Calculated properties

Q: What does PET-OMAD-S (machine-learned potential) give for GaZr3 (space group #194) (remark: without LO-TO splitting)?
A: The highest zone-center phonon is 215 cm-1.

Q: What does r²SCAN give for TaKF6 (space group #166) (constrained to the TlTaF6 lattice)?
A: The mean distance to the nearest neighbour is 2.038 Å and the mean distance from the K site to its 12 nearest neighbours is 3.058 Å.

Q: What does SCAN give for beta-HgS (uniaxially strained by -0.5% along [001])?
A: The calculated band gap is 0.00 eV.
When HgS (F-43m) is measured, the optical gap is 0.54 eV (film, absorption edge from transmission and reflection).

Q: What does r²SCAN give for LiTiPtTl (space group F-43m)?
A: The mean lattice thermal conductivity at 300 K is 4.138 W/(m K) and the mean lattice thermal conductivity at 300 K with a single isotope of each element is 4.161 W/(m K).

Q: What does GGA-PBEsol give for ZnFr2F5 (space group #123) (+2% [110] uniaxial strain, lateral dimensions fixed) (remark: doubtful: the average over energy may be far from the value at the Fermi level itself, and can even change the other way)?
A: The density of states within about 0.2 eV of the Fermi level is 0.892 states/eV per atom.

Q: What does LDA (VWN) give for ZrTa3N4 (space group #187) (constrained to the Ta3NbN4 lattice)?
A: The density of states within about 0.2 eV of the Fermi level is 0.267 states/eV per atom.

Task: estimate the HSE result for Sn3Ba2O8 (space group #12) (+0.75% (001) biaxial strain).
Answer: calculated band gap 3.89 eV

Q: What does r²SCAN give for PdPtBr6 (space group R-3) (remark: doubtful: two programs disagree under PBEsol)?
A: The density is 6.319 g/cm³.

Q: What does vdW-DF-cx give for NbAlCa2O6 (space group #225)?
A: The hole mass (harmonic mean over directions) is 1.147 m_e, the shear modulus (Hill average) is 116.5 GPa, the Young's modulus (Hill average) is 289.2 GPa, the elastic constant C11 is 351.0 GPa, the elastic constant C12 is 104.2 GPa and the elastic constant C44 is 112.1 GPa.

Task: estimate the MACE-MPA-0 (machine-learned potential) result for Ni5Pd (space group #65).
Answer: volume 11.7 Å³/atom

Task: estimate the GGA-PBEsol result for Al8NiCu3 (space group #221).
Answer: volume 15.5 Å³/atom

Task: estimate the vdW-DF3-opt2 result for ferroelectric orthorhombic HfO2 (uniaxially strained by -1.5% along [001]).
Answer: volume 11.0 Å³/atom
In the lab, unstrained HfO2 (P21/c) shows a volume of 11.53 Å³/atom (diffraction).

Q: What does HSE give for CdLi2SiSe2STe (space group #8) (+0.8% (001) biaxial strain)?
A: The calculated band gap is 2.46 eV.

Task: estimate the GGA-PBEsol result for AlTi2C MAX phase (space group #194).
Answer: formation energy -0.77 eV/atom

Q: What does GGA-PBEsol give for ordered K0.25Rb0.75MgBi (space group #107)?
A: The shear modulus (Hill average) is 12.42 GPa, the Young's modulus (Hill average) is 30.87 GPa, the highest zone-centre vibration of the computed cell is 243.6 cm⁻¹, the energy of mixing from RbMgBi and KMgBi in the P4/nmm structure is 1.125 meV/atom, the Poisson's ratio (Hill average) is 0.242 and the longitudinal speed of sound in a polycrystal is 2.728 km/s.

Q: What does GGA-PBEsol give for CuNa2As (space group #63) (uniaxially strained by -2% along [001])?
A: The volume is 20.3 Å³/atom.

Task: estimate the PET-OMat-S (machine-learned potential) result for Ga2InB2As5 (space group #160) (under an applied pressure of 6 GPa).
Answer: lowest optical phonon at the zone centre (negative if imaginary) 26.47 cm⁻¹

Q: What does DFT-LDA give for SnCr2 (space group #139)?
A: The calculated band gap is 0.00 eV.

Task: estimate the r²SCAN result for Ni2PtW (space group #119).
Answer: resistivity from phonons at 300 K (in the basal plane) 19.09 μΩ cm, resistivity from phonons at 300 K (along c) 59.13 μΩ cm, electron-phonon coupling constant λ 0.405 and electrons' mean free path at 300 K 5.635 nm

Q: What does EAM (force field) give for Ni3Pd (space group I4/mmm)?
A: The volume is 12.0 Å³/atom.

Task: estimate the r²SCAN result for D022 VAl3 (space group I4/mmm) (+1% biaxial strain in the (110) plane).
Answer: lattice constant a 3.759 Å, lattice constant c 8.323 Å, density 3.725 g/cm³, mean distance to the nearest neighbour 2.641 Å, shortest distance from V to its first shell of neighbours 2.641 Å and longest distance from V to its first shell of neighbours 2.804 Å
In the lab, unstrained VAl3 (I4/mmm) shows a = 3.777, c = 8.324 Å (powder X-ray diffraction).

Task: estimate the MACE-MPA-0 (machine-learned potential) result for β-PbO2 (uniaxially strained by -0.75% along [100]).
Answer: lowest optical phonon at the zone centre (negative if imaginary) 65.80 cm⁻¹

Task: estimate the PET-OMAD-S (machine-learned potential) result for L21 GaFe2V.
Answer: bulk modulus 230 GPa

Q: What does DFT-LDA give for CdPb2Zn2Se5 (space group R3m)?
A: The hole mass (harmonic mean over directions) is 0.554 m_e.

Task: estimate the GGA-PBEsol result for Co7Rh (space group #225) (constrained to the RhCu7 lattice).
Answer: magnetic moment 1.60 μB/atom

Task: estimate the SevenNet-0 (machine-learned potential) result for HfTaNbC3 (space group Imm2) (-0.5% uniaxial strain along [100]).
Answer: energy relative to the unstrained cell 0.280 meV/atom and uniaxial stress, positive in tension -1.538 GPa

Task: estimate the rev-vdW-DF2 result for Si5GeSn4 (space group R3m).
Answer: density of states within about 0.2 eV of the Fermi level 0.030 states/eV per atom

Q: What does GGA-PBEsol give for Ga2Al2N3As (space group Cm)?
A: The volume is 13.5 Å³/atom.

Q: What does optB88-vdW give for NbAuAg (space group Cmme)?
A: The density of states within about 0.2 eV of the Fermi level is 0.386 states/eV per atom.

Task: estimate the DFT-LDA result for In3AlSbAs3 (space group Amm2).
Answer: lowest optical phonon at the zone centre (negative if imaginary) 39.43 cm⁻¹

Q: What does HSE give for ordered ZnSe0.5Te0.5 (space group #122)?
A: The calculated smallest direct gap is 2.212 eV and the hole mass (harmonic mean over directions) is 0.328 m_e.
In the lab, ZnSe0.5Te0.5 (alloy, F-43m) shows a band gap of 2.12 eV.

Task: estimate the DFT-LDA result for Fe2LaC2 (space group #139) ((001) biaxial strain, ε_∥ = +4.5%, ε_⊥ = 0).
Answer: density of states within about 0.2 eV of the Fermi level 0.603 states/eV per atom